Crystal & Space group & Case & Functional & Atomic volume [Å3/atom] & experimental value \\
\hline
BeO & P42/mnm & +2.4% biaxial strain in the (001) plane & r²SCAN & 7.4 & unstrained BeO (P42/mnm): volume = 6.97 Å³/atom (diffraction) \\